Calculated properties

ordered Zr0.5Ti0.5Se2 (No. 11)
functional: MACE-MPA-0 (machine-learned potential)
volume: 22.5 Å³ per atom
measured: Zr0.5Ti0.5Se2 (P2/m): volume 23.13 Å³/atom (diffraction)

PbLiH3 (No. 221)
functional: DFT (PBE)
volume: 11.3 Å³ per atom

Mg2TiGeO6 (R3)
functional: SevenNet-0 (machine-learned potential)
volume: 10.3 Å³ per atom

HfSe2 (No. 205), under an applied pressure of 2 GPa
functional: DFT (LDA)
volume: 22.1 Å³ per atom